Within GGA-PBEsol, V<sub>4</sub>FeZn in P4/mmm, no. 123 is found to have a softest optical mode frequency at q = 0 (negative if unstable) of 111.4 1/cm. GaBAs<sub>2</sub> in Cm, no. 8 was studied in revTPSS, where its computed smallest valence-to-conduction band gap at the same k-point equals 0.346 eV. CsKSnF<sub>6</sub> in P312, no. 149 was studied in SevenNet-l3i5 (machine-learned potential) (remark: without LO-TO splitting), where its highest optical phonon frequency at Γ equals 500 1/cm. Within r2SCAN+rVV10, Hf2ZrGeO8 in Cmmm is found to have a computed smallest valence-to-conduction band gap at the same k-point of 3.005 eV. Mg<sub>4</sub>SnS<sub>3</sub>Te<sub>2</sub> in R3m, no. 160 was studied in r2SCAN+rVV10, where its formation energy per atom equals -1.13 eV per atom. Within PET-MAD-S 1.6 (machine-learned potential), Zn<sub>2</sub>SiO<sub>4</sub> phase II (-2% uniaxial strain along [001]) is found to have an average volume per atom of 11.3 Å³/atom. When unstrained Zn2SiO4 (R-3) is measured, the volume is 12.46 Å³/atom (diffraction). Na<sub>2</sub>LiMnH<sub>6</sub> in P-3m1, no. 164 was studied in PBEsol+SOC, where its net magnetic moment μ equals 0.20 μB/atom. Within vdW-DF-cx, VPtAl in P6<sub>3</sub>/mmc, no. 194 is found to have an electronic DOS in a window of about ±0.2 eV centered on the Fermi energy of 1.078 states/eV per atom and a largest local magnetic moment (spin contribution) of 0.001 μB. Within HSE06, LaRuSn in P4/nmm, no. 129 is found to have a C33 of 100.9 GPa, a C44 of 16.36 GPa and a Poisson's ratio (Voigt–Reuss–Hill average) of 0.296. CTe<sub>2</sub> in R-3c, no. 167 was studied in MACE-MPA-0+D3(BJ) (machine-learned potential) (remark: doubtful: it relaxed to a cell whose proportions differ from the given one's by over 8%), where its formation energy per atom equals 1.19 eV per atom. TiAg2Al in P4/mmm was studied in RPA@PBEsol (remark: doubtful: it includes the strain energy of another functional's geometry), where its formation energy per atom equals -0.03 eV per atom. Hf2ZrTiO8 in C2/m was studied in r²SCAN, where its average volume per atom equals 12.0 Å³/atom. Within HSE06, Cs<sub>3</sub>AlF<sub>6</sub> in I4/mmm, no. 139 is found to have a computed smallest valence-to-conduction band gap at the same k-point of 7.896 eV and a median of the optical transition energies of 15.62 eV. Within PET-MAD-S 1.6 (machine-learned potential), Ta4AuC2As in P-6m2 (+0.8% biaxial strain in the (0001) plane) is found to have a total energy per atom referenced to zero strain of 1.385 meV per atom and an average in-plane normal stress (+ tensile, − compressive) of 1.962 GPa. ordered Hf<sub>0.5</sub>Zr<sub>0.5</sub>O<sub>2</sub> in P4/nmm, no. 129 was studied in GGA-PBEsol (remark: doubtful), where its hole effective mass m<sub>h</sub>* harmonically averaged over directions equals 0.707 m₀. CB<sub>4</sub>Cl<sub>6</sub>O in R3m, no. 160 (at 1 GPa) was studied in r2SCAN+D4 (remark: doubtful), where its effective mass of electrons equals 1.95 m₀. Cu3Mo13 in Amm2 was studied in HSE06, where its electronic DOS in a window of about ±0.4 eV centered on the Fermi energy equals 0.584 states/eV per atom. 1T-SiTe<sub>2</sub> was studied in HSE06+D3(BJ), where its average electron speed at the Fermi level equals 5.688 10⁵ m/s. SrPtH<sub>4</sub> in Immm, no. 71 (+2.25% shear strain between [001] and [100]) was studied in HSE06, where its effective mass of electrons equals 0.30 m₀. MnRh<sub>5</sub>Ag<sub>2</sub> in I4/mmm, no. 139 was studied in MACE-MPA-0 (machine-learned potential) (remark: not the ground state; without LO-TO splitting), where its highest optical phonon frequency at Γ equals 197 1/cm. ZnGaAsS in R3m (+1.6% biaxial strain in the (0001) plane, other dimensions held) was studied in GGA-PBEsol, where its total energy per atom referenced to zero strain equals 4.785 meV per atom and its average in-plane normal stress (+ tensile, − compressive) equals 2.670 GPa. Nb<sub>4</sub>CrCuB<sub>4</sub> in P4/m, no. 83 was studied in WC, where its electronic DOS in a window of about ±0.2 eV centered on the Fermi energy equals 0.253 states/eV per atom. CsNaLiSb in P2<sub>1</sub>/m, no. 11 was studied in GGA-PBEsol, where its polycrystalline transverse sound velocity equals 1.388 km/s and its Debye temperature derived from elastic moduli equals 138.1 K. Within r²SCAN, a sheet of In3GaTe4 (+1.5% uniaxial strain along a shortest lattice vector, other dimensions held) is found to have an E<sub>vac</sub> − E<sub>CBM</sub> of 4.10 eV. C<sub>2</sub>H<sub>8</sub>MgN<sub>2</sub>O<sub>4</sub>S<sub>2</sub> in P2<sub>1</sub>/c, no. 14 was studied in r2SCAN+D3(BJ) (remark: doubtful), where its hole effective mass m<sub>h</sub>* harmonically averaged over directions equals 3.220 m₀. Within GAM, NbCo<sub>4</sub>Pt in F-43m, no. 216 (+1.5% biaxial strain in the (001) plane) is found to have a computed energy gap of 0.00 eV. Ga<sub>2</sub>Al<sub>4</sub>AsSb<sub>5</sub> in Pmm2, no. 25 was studied in GGA-PBEsol, where its formation energy per atom equals -0.14 eV per atom. Within r²SCAN, SrSbAsO<sub>6</sub> in P312, no. 149 (+1.5% shear strain between [1-100] and [0001]) is found to have a lowest photon energy hν with α ≥ 10 μm⁻¹ of 4.904 eV, a reflectance at 589 nm of 9.092 %, a refractive index at a wavelength of 589 nm of 1.863, an optical extinction coefficient at a wavelength of 589 nm of 0.000, a refractive index at a wavelength of 193 nm of 1.859 and an optical extinction coefficient at a wavelength of 193 nm of 0.538. Co<sub>4</sub>PdNi in Amm2, no. 38 was studied in GGA-PBEsol, where its net magnetic moment μ equals 1.27 μB/atom. Zr<sub>4</sub>CoNi<sub>3</sub>Ge<sub>4</sub> in I-42m, no. 121 was studied in r²SCAN, where its average volume per atom equals 15.7 Å³/atom. NbMoSi<sub>2</sub>C<sub>4</sub> in P3m1, no. 156 was studied in r²SCAN, where its bulk elastic modulus equals 210 GPa. Co6AlGa in P4/mmm (+1.5% biaxial strain in the (110) plane) was studied in PBEsol+DMFT, where its largest local d moment surviving at long times in the paramagnet equals 0.871 μB, its largest instantaneous d-electron local moment equals 1.610 μB and its quasiparticle mass enhancement factor m*/m<sub>b</sub> equals 2.066.